First-principles data

Formula	Space group	measured	Functional	Compression modulus [GPa]
Sn2SbTe2	R3m	-	r2SCAN	29
Na4Ca4Mn8Sn3Sb5	Pmm2	-	r2SCAN	42
Sr5As4	Cmce	-	r2SCAN+rVV10	44
AgTe	Fm-3m	-	r2SCAN+rVV10	72
Zn2W3O8	P213	-	r2SCAN+U	167
C	Fd-3m	bulk modulus = 443 GPa (diamond)	r2SCAN	451
TiRuO4	Cmmm	-	r2SCAN	252
Co2Mn5O8	P2_1	-	r2SCAN+U	73